DFT results

1. matlockite-type BaFBr (space group P4/nmm, #129), uniaxial [110] strain of +2.4%: LDA mean electronic relative permittivity 3.380, long-wavelength refractive index (mean over directions) 1.838; vs experiment: unstrained BaFBr (P4/nmm): refractive index 1.738 (powder, at 589 nm, in the basal plane, grain immersion in white light)
2. LaPt$_3$Ga$_2$ (space group P6/mmm, #191), +3% biaxial strain parallel to (0001): PBEsol density of states within about 0.2 eV of the Fermi level 0.400 states/eV per atom, energy relative to the unstrained cell 26.00 meV/atom, mean in-plane stress, positive in tension 7.293 GPa